Relaxed structures from a DFT study of interstitial Cu in BaTiO3 (R3m)

They can include metastable forms and reference structures, such as a clean host or a free molecule. Learned potentials proposed many of the starting structures, and made any amorphous part.

A periodic cell (Ba12CuO36Ti12, charge +1), relaxed in r2SCAN with forces of up to 0.49 eV/Å left:
61
Lattice="-5.6797 6.5584 -4.6628 2.8399 8.198 4.6628 5.6797 6.5584 -4.6628" pbc="T T T"
O -0.028 14.695 -6.98
O -1.376 12.269 -6.929
O 1.438 12.347 -6.909
O 1.413 17.219 -6.935
Ba 0.347 9.968 -6.801
Ti -0.026 13.082 -5.931
Ba 2.875 11.51 -4.659
Ba 2.841 21.287 -4.66
O 2.851 6.537 -4.592
O -2.831 6.58 -4.598
O -4.285 9.015 -4.592
O 4.291 9.014 -4.616
O -1.38 9.069 -4.584
O 0.017 11.486 -4.573
O 1.41 13.995 -4.601
O 4.2 13.985 -4.588
O 2.814 16.425 -4.561
O 1.415 9.061 -4.542
Ti 5.673 9.828 -3.649
Ti 2.799 14.755 -3.606
Ti -0.021 9.831 -3.544
Cu 1.197 17.309 -3.318
Ba 2.809 8.191 -2.374
Ba -0.037 13.142 -2.36
O -1.387 5.778 -2.277
O 1.392 5.802 -2.29
Ba -2.848 8.204 -2.337
O 4.167 10.698 -2.325
O -2.867 13.092 -2.255
O 2.811 13.131 -2.277
Ba 5.641 13.103 -2.349
O -1.385 15.604 -2.269
O -2.749 3.255 -2.246
O 2.699 3.344 -2.173
O -0.007 8.207 -2.247
O -1.472 10.687 -2.243
O 1.4 10.708 -2.245
O 1.405 15.589 -2.232
O 4.321 15.622 -2.239
Ti -0.004 6.558 -1.276
Ti -2.885 11.465 -1.268
Ti 2.766 11.521 -1.285
Ti -0.058 16.375 -1.225
Ti 5.74 16.353 -1.249
Ba 5.386 9.672 -0.297
O 0 4.896 0.039
Ba 2.842 4.922 -0.016
Ba -0.035 9.857 -0.01
O 1.424 12.349 0.046
Ba 2.845 14.798 -0.034
O 1.399 7.378 0.075
O 4.185 7.363 0.051
O 2.774 9.794 0.063
O -1.355 12.348 0.102
O 4.286 12.311 0.055
O 7.076 12.314 0.058
Ti 0.043 13.153 1.049
Ti 2.76 8.169 1.071
Ti 5.631 13.124 1.076
Ba 2.835 11.481 2.289
O 1.422 8.999 2.395
